{"compound": "GdYBr6", "space_group": "C2, monoclinic", "method": "r2SCAN+rVV10", "volume per atom [Å3/atom]": 34.9}
{"compound": "Zr2VNi9", "space_group": "P4/mmm", "method": "DFT (r2SCAN)", "volume per atom [Å3/atom]": 12.2}
{"compound": "La3NiPt", "space_group": "C2/m, monoclinic", "method": "DFT (r2SCAN)", "volume per atom [Å3/atom]": 27.5}
{"compound": "Sr2P3", "space_group": "Pnna, orthorhombic", "method": "DFT (r2SCAN)", "volume per atom [Å3/atom]": 24.6}
{"compound": "AgPdV2S4", "space_group": "P-3m1", "method": "DFT (r2SCAN)", "volume per atom [Å3/atom]": 16.6}
{"compound": "Ba3Mg2", "space_group": "P4/mmm, tetragonal", "method": "DFT (r2SCAN)", "volume per atom [Å3/atom]": 47.2}
{"compound": "SrCrN2", "space_group": "Cmce, orthorhombic", "method": "DFT (r2SCAN)", "volume per atom [Å3/atom]": 14.6}
{"compound": "CoPt5P", "space_group": "P4/mmm, tetragonal", "method": "DFT (r2SCAN)", "volume per atom [Å3/atom]": 14.9}
{"compound": "CsIF2", "space_group": "P6_3/mmc, hexagonal", "method": "DFT (r2SCAN)", "volume per atom [Å3/atom]": 33.0}
{"compound": "Y2Pd2In", "space_group": "P4/mbm", "method": "DFT (r2SCAN)", "volume per atom [Å3/atom]": 22.0}
{"compound": "Cu3Au8In2", "space_group": "Cmmm, orthorhombic", "method": "DFT (r2SCAN)", "volume per atom [Å3/atom]": 18.5}
{"compound": "SrCuF4", "space_group": "I4_1/a, tetragonal", "method": "r2SCAN+U", "volume per atom [Å3/atom]": 14.4, "lab value": "SrCuF4 (I4/mcm): volume = 14.16 Å³/atom (diffraction)"}
{"compound": "LaPt4Bi12", "space_group": "Im-3", "method": "r2SCAN+rVV10", "volume per atom [Å3/atom]": 28.7}
{"compound": "Tb2Rh3Si5", "space_group": "C2/c, monoclinic", "method": "DFT (r2SCAN)", "volume per atom [Å3/atom]": 16.3}
{"compound": "LaNd3O6", "space_group": "R-3, rhombohedral", "method": "DFT (r2SCAN)", "volume per atom [Å3/atom]": 17.6}
{"compound": "K8O3Br2", "space_group": "C2/m, monoclinic", "method": "r2SCAN+rVV10", "volume per atom [Å3/atom]": 31.1}